Computed values

| Crystal | Symmetry | System | Method | Remark | Result | observed |
|---|---|---|---|---|---|---|
| rutile VO2(0 0 1) surface | - | film 6.8 angstroms in thickness | PBEsol | - | density of states N(E) averaged over approximately EF ± 0.2 eV 0.654 states/eV per atom | - |
| Pd3PtS4 | Fmmm | - | PBEsol | - | G_VRH 23.28 GPa; E_VRH 65.68 GPa; highest Γ-point phonon frequency of the simulation cell 431.7 cm^-1; mixing energy relative to PtS and PdS in the P42/mmc structure -0.825 meV per atom; Voigt-Reuss-Hill Poisson ratio ν_VRH 0.411; longitudinal sound speed in the polycrystalline material 4.596 km s⁻¹ | - |
| TiW2CN2 | P-6m2 | neutral N-on-C antisite, 24-atom cell | r²SCAN | - | avg. 1NN radial relaxation around the defect (+ outward, − inward) 0.005 Å; largest displacement of a host atom 0.014 Å | - |
| Hf4TaS6Te4 | P-3m1, trigonal | Cl_Te (site 2 of 2), on 1 of 16 sublattice sites | rev-vdW-DF2 | doubtful: it includes the strain energy of another functional's geometry | substitution energy E_sub -1.44 eV | - |
| ordered InSb0.25P0.75 | P-43m, cubic | - | PBEsol | - | V/N 27.6 Å3/atom | - |
| AlN | F-43m | (110) surface, 12.4 Å film | r²SCAN | - | electron affinity (EA) 2.59 eV | AlN (phase not stated): electron affinity 1.9 eV (clean surface, approximate) |
| wurtzite BN | - | S_N, on 1 of 18 sublattice sites | PBEsol | doubtful: it includes the strain energy of another functional's geometry | substitution energy E_sub 8.58 eV | - |
| TiNbSi2(0 1 0) surface | Cmmm, orthorhombic | film 9.0 angstroms in thickness | LDA | - | electron work function 4.08 eV | - |
| ordered Sn0.25Si0.25Ge0.5(11-20) surface | R3m, rhombohedral | H-terminated 6.2 Å slab | PBEsol | - | calculated direct gap Eg,dir 1.373 eV | - |
| CaSbAsO6 | P312, trigonal | - | r2SCAN+D3(BJ) | - | formation energy from the elements -2.09 eV atom⁻¹ | - |
| Ga3Al2P5 | Cm | (010) surface, 3.8 Å film | PBE+D4 | - | electron affinity (EA) 3.78 eV | - |
| Sc2Te3 | R-3m, rhombohedral | 2D sheet, N = 3 layers | PBE+D3(BJ) | - | average nearest-neighbor distance 2.861 Å; geometric thickness (center to center of the outermost atoms) 26.82 Å; mean interlayer distance 9.953 Å | - |
| ordered Sn0.5Ge0.5S(0 1 0) surface | Cm, monoclinic | film 5.8 angstroms in thickness | HSE06@PBE | - | electron affinity (EA) 3.78 eV | - |
| GaSn | - | (100) film, about 11 Å thick | r²SCAN | - | electron work function 4.17 eV | - |
| NiZnSe2(11-20) surface | R-3m, rhombohedral | film 7.2 angstroms in thickness | PBE | - | electron work function 4.66 eV | - |
| L12 LaPd3(1 1 1) surface | Pm-3m, cubic | film 9.6 angstroms in thickness | r²SCAN | doubtful: it includes the strain energy of another functional's geometry | surface formation energy 1.17 J/m^2 | - |
| theta-Al2O3 | C2/m | (100) surface, 11.6 Å film | PBE0@PBE | - | electron affinity (EA) 1.88 eV | Al2O3 (phase not stated): electron affinity 1.92 eV |
| YNbO4(1 0 0) surface | P2_1, monoclinic | film 10.2 angstroms in thickness | PBE | doubtful: it includes the strain energy of another functional's geometry | surface formation energy 0.92 J/m^2 | - |
| Hf3N4 | Fd-3m | neutral Hf interstitial, 28-atom cell, N-rich | PBEsol | - | energy of formation 7.07 eV | - |
| Ga2AlInO6 | Cm | - | r²SCAN | - | calculated Eg 2.72 eV | - |
| PbSiGe2 | P-4m2 | - | PBEsol | - | density of states N(E) averaged over approximately EF ± 0.4 eV 0.129 states/eV per atom | - |
| C14 TaCo2(10-10) surface | - | film 4.1 angstroms in thickness | r2SCAN+rVV10 | doubtful: it includes the strain energy of another functional's geometry | surface formation energy 3.20 J/m^2 | - |
| NaH | Fm-3m | (110) surface, 8.5 Å film | PET-MAD-S 1.6 (machine-learned potential) | - | surface formation energy 0.56 J/m^2 | - |
| Ag3AsS3 | R3c | Si substituting for As, 16.7% Si | PBE | doubtful | calculated largest energy gap near the Fermi level 0.311 eV | undoped Ag3AsS3 (R3c): optical gap 2.01 eV (with the transitions taken as indirect, at an unstated temperature, from a Tauc plot) |